First-principles data

When Ag1 Co1 O4 P1 (P$\bar{1}$, No. 2) is calculated with r²SCAN+U, the V/N is 11.7 Å^3/atom. Measurements on it find a volume of 11.54 Å³/atom (diffraction).

When the $\mathrm{V_{Sr}}$ defect in Ag1 P1 Sr1 (P6$_{3}$/mmc, No. 194) is calculated with r²SCAN with HSE06 band edges, the E(-1/0) - E$_{VBM}$ is 0.01 eV, the E$_{CBM}$ - E(-1/0) is 0.88 eV, the E(-2/-1) - E$_{VBM}$ is 0.02 eV and the E$_{CBM}$ - E(-2/-1) is 0.86 eV.

We ran HSE06 hybrid DFT on the (001) surface of AgCuInF6 (C2/c) (ending in half a plane of Ag over F, from the bulk band edges) and found that its EA is 3.90 eV.

We ran HSE06 hybrid DFT on interstitial H in Hg3Se2Cl2 (I213) and found that its E(-1/+1) - E$_{VBM}$ is 2.54 eV and its E$_{CBM}$ - E(-1/+1) is 0.35 eV.

We ran HSE06 hybrid DFT on the $\mathrm{F_{O}}$ defect in Mg6 O8 Ti1 (Fm$\bar{3}$m, No. 225) (atomic position 24e: 0.23, 0, 0) and found that its E(0/+1) - E$_{VBM}$ is 4.37 eV and its E$_{CBM}$ - E(0/+1) is 1.10 eV.

When the $\mathrm{Si_{Al}}$ defect in Al1 La3 S7 Zn1 (P6$_{3}$, No. 173) (under the most favorable growth conditions for the defect) is calculated with r²SCAN with HSE06 band edges, the defect formation energy at mid-gap is -0.14 eV.

When the $\mathrm{Cl_{S}}$ defect in Be1 Mg1 S2 (I$\bar{4}$2d, No. 122) is calculated with r²SCAN with HSE06 band edges (remark: further charges may be stable), the number of unpaired electrons in the +1 charge state is 0.00 and the number of unpaired electrons in the 0 charge state is 1.

We ran HSE06 hybrid DFT on the $\mathrm{N_{O}}$–$\mathrm{Ga_{i}}$ pair in monoclinic Ga$_{2}$O$_{3}$ (remark: N_O–Ga_i(+4) may not be converged) and found that its pair binding energy for Fermi level at the host's own trapped hole's level (isolated defects minus complex) is -3.04 eV.

When the $\mathrm{Al_{Si}}$–$\mathrm{Ti_{Hf}}$ pair in hafnon (HfSiO$_{4}$) is calculated with HSE06 hybrid DFT, the pair binding energy for p-type limit, E$_{F}$ = E$_{v}$ (isolated defects minus complex) is 0.35 eV, the pair binding energy for E$_{F}$ = E$_{v}$ + E$_{g}$/2 (isolated defects minus complex) is 0.19 eV, the pair binding energy for n-type limit, E$_{F}$ = E$_{c}$ (isolated defects minus complex) is -0.75 eV and the pair binding energy for neutral defects (isolated defects minus complex) is 0.24 eV.

When the (10-1) surface of SrGa2O4 (P21/c) (ending in half a plane of Sr over 2 O) is calculated with r2SCAN meta-GGA, the occupied surface-state energy relative to the VBM is 0.12 eV, the empty surface state depth below E$_{C}$ is 0.11 eV and the tensile surface stress τ averaged over in-plane directions is 0.0 N/m.

We ran r2SCAN meta-GGA on Fe1 La3 Mn1 S7(10$\bar{1}$0) (P6$_{3}$, No. 173) (top layer a half-occupied layer of Mn, then S, from the bulk band edges) and found that its ionisation energy is 4.83 eV.

When the $\mathrm{Ga_{Si}}$ defect in Ag1 Ba2 Si3 (Fddd, No. 70) (32h site at (0.11, 0.3, 0.88), under the most favorable growth conditions for the defect) is calculated with r²SCAN with HSE06 band edges, the defect formation energy at the valence band maximum (q = 0) is 0.40 eV and the defect formation energy at the valence band maximum (q = -1) is 0.46 eV.

When Hf1 Se4 Sn1 (C2/m, No. 12) is calculated with r²SCAN+rVV10, the single-layer work function Φ is 6.14 eV, the layer thickness between outermost atomic planes is 3.14 Å, the stacking period per layer in the parent crystal is 6.29 Å and the shortest interlayer contact is 3.81 Å.

When a dilute Nb impurity in CsCl-type ScAu is calculated with r2SCAN meta-GGA (remark: it replaces Sc; with a chemical potential of -0.8 eV for the replaced atom), the enthalpy of solution from the pure element is 0.91 eV.

When interstitial H in La2ScAlO6 (P21/c) (in the growth that favours it most) is calculated with r²SCAN with HSE06 band edges, the defect formation energy at the valence band maximum (q = +1) is -1.17 eV and the defect formation energy at the valence band maximum (q = -1) is 6.52 eV.

We ran r²SCAN+rVV10 on I6 Li2 Tc1 (R$\bar{3}$, No. 148) and found that its exfoliation energy is 13.8 meV Å⁻², its per-atom exfoliation energy is 67 meV/atom and its single-layer ionisation potential is 6.45 eV.